First-principles data

Calculations on rock-salt ScN (P = 2 GPa) with GGA-PBE yield a V/N of 11 A^3/atom. Experimentally, ScN (Fm-3m) at ambient pressure has a volume of 11.39 Å³/atom (diffraction).